| compound | symmetry | case | observed | theory | remark | result |
|---|---|---|---|---|---|---|
| Si4C3Ge | Pmm2 | +1% biaxial strain in the (001) plane | - | r2SCAN | - | minimum optical phonon frequency ω$_{min}$ at the Γ point (imaginary modes negative) 151.9 cm^-1 |
| AlSc$_{2}$Mg | No. 225 | - | - | r2SCAN | - | average volume per atom 20.8 Å3/atom |
| Ga$_{5}$AlCo$_{2}$Ti$_{4}$ | No. 107 | - | - | HSE06 | - | calculated band gap E$_{g}$ 0.00 eV |
| ZrNbGaC | P-6m2 | - | - | r2SCAN-L | - | average volume per atom 15.6 Å3/atom |
| Cu$_{2}$MgSiS$_{4}$ | No. 121 | - | Cu2MgSiS4 (Pmn21): band gap = 3.2 eV (powder, UV/Vis/NIR diffuse reflectance) | ωB97X | - | calculated lowest direct bandgap 7.777 eV |
| Fr$_{6}$Se$_{2}$IBr | No. 187 | +2% biaxial strain in the (0001) plane, other dimensions held | - | PBEsol | without LO-TO splitting | highest optical phonon frequency at Γ 137 cm^-1 |
| GaInBa$_{6}$O$_{10}$ | No. 121 | +3% biaxial strain in the (001) plane, other dimensions held | - | rev-vdW-DF2 | - | D(E) averaged from about 0.4 eV below to about 0.4 eV above E$_{F}$ 1.121 states/eV per atom |
| AlAgSiS$_{4}$ | No. 82 | -0.5% biaxial strain in the (001) plane | - | M06-HF | - | calculated band gap E$_{g}$ 8.98 eV |
| Ga$_{2}$Al$_{3}$NPAs$_{3}$ | No. 8 | - | - | mBEEF | - | average volume per atom 19.6 Å3/atom |
| AgCoHf$_{4}$ | No. 123 | - | - | PBEsol+SOC | - | D(E) averaged from about 0.2 eV below to about 0.2 eV above E$_{F}$ 0.634 states/eV per atom; highest spin magnetic moment among all atomic sites 0.623 μB; largest absolute orbital contribution to an atom's magnetic moment 0.045 μB |
| GeSi$_{3}$ | No. 148 | +1% biaxial strain in the (0001) plane, other dimensions held | - | r2SCAN | - | mean nearest-neighbour distance 2.351 Å; minimum distance from Si to its nearest neighbors 2.323 Å; longest Si bond length in the first coordination shell 2.468 Å |
| AlNb$_{4}$GeC$_{2}$ | No. 187 | - | - | PET-OMat-S (machine-learned potential) | - | average volume per atom 14.7 Å3/atom |
| B$_{2}$AsSb | No. 115 | +1.5% shear strain between [100] and [001] | - | TM | - | calculated band gap E$_{g}$ 0.67 eV |
| MoZr | No. 129 | - | - | LDA | doubtful | Fermi velocity averaged over the Fermi surface 3.571 10⁵ m/s |
| PbPd$_{2}$Mn | No. 225 | - | - | PBEsol+DMFT | - | largest persistent d-electron local moment in the paramagnet 4.030 μB; largest instantaneous d-shell magnetic moment 4.101 μB |
| Au4AgIn | C2/m | - | - | PBEsol | - | Θ$_{D}$ (elastic) 144.4 K |
| Ca3Cd2Cu2As4 | P-3m1 | -0.75% biaxial strain in the (11-20) plane | - | r2SCAN | - | minimum optical phonon frequency ω$_{min}$ at the Γ point (imaginary modes negative) 49.56 cm^-1 |
| GaPt$_{2}$TiSr | No. 119 | - | - | PBEsol | - | D(E) averaged from about 0.2 eV below to about 0.2 eV above E$_{F}$ 0.998 states/eV per atom |
| RbNbSe3 | Cmc21 | +2% biaxial strain in the (001) plane | - | r2SCAN | - | energy difference ΔE with respect to the unstrained lattice 2.762 meV/atom; average in-plane stress (σ$_{xx}$ + σ$_{yy}$)/2 (tensile > 0) 0.695 GPa |
| half-Heusler TiNiGe | F-43m | - | - | LDA | - | single-crystal elastic constant C44 105.3 GPa; Poisson's ratio (Voigt–Reuss–Hill average) 0.267; polycrystalline longitudinal sound velocity 6.575 km s⁻¹; polycrystalline transverse sound velocity 3.705 km s⁻¹; Θ$_{D}$ (elastic) 507.3 K |
| HfSr$_{6}$O$_{8}$ | No. 225 | - | - | GW (G0W0 from r2SCAN) | - | calculated lowest direct bandgap 5.322 eV |
| Tl$_{2}$AsF$_{5}$ | No. 107 | - | - | LDA | without LO-TO splitting | highest optical phonon frequency at Γ 602 cm^-1 |
| PtSrSi$_{3}$ | No. 107 | at 5 GPa | - | BEEF-vdW | - | average volume per atom 17.9 Å3/atom |
| Cd$_{6}$Te$_{5}$Se | No. 157 | - | - | HSE06 | - | calculated band gap E$_{g}$ 1.47 eV |
| AlBAs$_{2}$ | No. 115 | +0.5% biaxial strain in the (001) plane | - | PBEsol | - | calculated band gap E$_{g}$ 0.58 eV |
| TaLuN$_{2}$ | No. 194 | - | - | HSE06 | - | minimum optical phonon frequency ω$_{min}$ at the Γ point (imaginary modes negative) 88.76 cm^-1 |
| Au$_{2}$Y$_{2}$Te | No. 187 | - | - | PBEsol | - | average volume per atom 25.7 Å3/atom |
| rhombohedral LiIrSe2 | R-3m | under biaxial strain of -1.5% in the (11-20) plane | - | PBEsol | - | minimum optical phonon frequency ω$_{min}$ at the Γ point (imaginary modes negative) 110.5 cm^-1 |
| CdGaAsS | R3m | -1% biaxial strain in the (0001) plane | - | PET-OMAD-S+D3(BJ) (machine-learned potential) | - | energy difference ΔE with respect to the unstrained lattice 1.777 meV/atom; average in-plane stress (σ$_{xx}$ + σ$_{yy}$)/2 (tensile > 0) -1.263 GPa |
| PtCoO2 | R-3m | - | - | PET-MAD-S 1.6 (machine-learned potential) | - | minimum optical phonon frequency ω$_{min}$ at the Γ point (imaginary modes negative) 152.8 cm^-1 |
| AgNaF$_{2}$ | No. 11 | -1% uniaxial strain along [100] | - | PBEsol+D3(BJ)+SOC | - | calculated band gap E$_{g}$ 0.59 eV |
| ReMo$_{2}$S$_{5}$Te | No. 8 | - | - | rVV10 | - | average volume per atom 19.9 Å3/atom |